Simulation summary

Calculations on the (10-10) surface of BaRh2Sb in R-3m (6.5 Å film) with r2SCAN yield a surface energy of 1.2 J/m2. Calculations on Ni3CuAl2 in P4/mmm with HSE06 yield a density of states within about 0.2 eV of the Fermi level of 0.385 states/eV per atom. Calculations on a neutral Lu interstitial in lutetium oxyselenide (Lu2O2Se) in #194 (30-atom supercell) with r2SCAN+D3(BJ) yield a net spin moment of the cell of 1 μB and a largest spin moment on one atom of 0.024 μB. With PBEsol, we obtain for a substitutional N impurity at the O site (site 1 of 4) in YIrO4 in #14 (1/32 substitution) a substitution energy of 3.8 eV. Calculations on a Sc2ZrN3(001) slab in #71 (4.8 Å thick) with MS-B86bl yield a computed band gap of 0.0 eV. With r2SCAN, we obtain for a (100) film of MgScZr (about 8 Å thick, with Li for the outermost Mg) a density of states within about 0.2 eV of the Fermi level of 0.845 states/eV per atom. With rVV10, we obtain for Ca2MnBr6 in #12 a shear modulus (Hill average) of 9.20 GPa, a Young's modulus (Hill average) of 23.83 GPa, a largest spin moment on one atom of 4.528 μB and a Poisson's ratio (Hill average) of 0.296. With rVV10, we obtain for ZrSnSe4 in #11 a formation energy of -0.8 eV/atom. With HISS, we obtain for CaBSi in #187 a computed band gap of 0.0 eV. With LDA, we obtain for a substitutional Tl impurity at the Pb site (3-fold site) in minium (lead(II,IV) oxide) (1/12 substitution) (remark: doubtful) a computed widest gap near the Fermi level of 0.587 eV. Measurements on undoped Pb3O4 (red lead, P42/mbc) find a band gap of 2.14 eV. With mBEEF, we obtain for CaY2Te3 in P-3m1 a density of states within about 0.4 eV of the Fermi level of 0.369 states/eV per atom. With optPBE-vdW, we obtain for the (110) surface of YNiCu in Pmma (9.4 Å film) (remark: doubtful) a density of states within about 0.2 eV of the Fermi level of 0.618 states/eV per atom. Calculations on Ag substituting for Au (12-fold site) in MgAu5Bi in P4/mmm (1 in 20) with HISS yield a density of states within about 0.4 eV of the Fermi level of 0.293 states/eV per atom. Calculations on a Sr3In4Ga2(010) slab in #12 (9.7 Å thick) with SG4 (remark: doubtful: it includes the strain energy of another functional's geometry) yield a surface energy of 0.8 J/m2. Calculations on a substitutional Ag impurity at the Ge site in full-Heusler MnCo2Ge (1/8 substitution) with r2SCAN yield a density of states within about 0.4 eV of the Fermi level of 0.487 states/eV per atom, a spin polarisation near the Fermi level of 18.15 %, a net spin moment of the cell of 41.76 μB and a largest spin moment on one atom of 3.324 μB. Calculations on MgYGe in I4/mmm with HSEsol yield a density of states within about 0.2 eV of the Fermi level of 0.281 states/eV per atom. Calculations on an Ir7Rh2(10-10) slab in #162 (8.1 Å thick) with LDA yield a work function of 5.2 eV. Calculations on Hf2Nb2CN2 in Imm2 with r2SCAN yield a density of states within about 0.4 eV of the Fermi level of 0.391 states/eV per atom. With HSE06, we obtain for a substitutional Te impurity at the Se site (site 5 of 5) in MgZn5SSe5 in #6 (1/10 substitution) a computed widest gap near the Fermi level of 2.296 eV and a computed gap between filled and empty levels of 2.296 eV. Calculations on a neutral In antisite on the Ag site in Au3Ag2In in #187 (24-atom supercell, elemental reference states) with MS-PBEl (remark: doubtful: it includes the strain energy of another functional's geometry) yield a formation energy of -0.2 eV. With HISS, we obtain for rock-salt PbSe in Fm-3m a volume of 29 Å³/atom. When it is measured, the volume is 28.67 Å³/atom (298 K, diffraction). Calculations on Co6NiAgCu4 in #8 with PBEsol yield a formation energy of 0.2 eV/atom. Calculations on a neutral Zr vacancy (site 3 of 8) in Zr8C3N5 in #8 (48-atom supercell, elemental reference states) with LDA (remark: doubtful: it includes the strain energy of another functional's geometry) yield a formation energy of 6.3 eV. With SevenNet-l3i5+D3(BJ) (machine-learned potential), we obtain for Ge substituting for P (site 3 of 10) in BaSi7P10 in P1 (1 in 20) a substitution energy of 0.9 eV.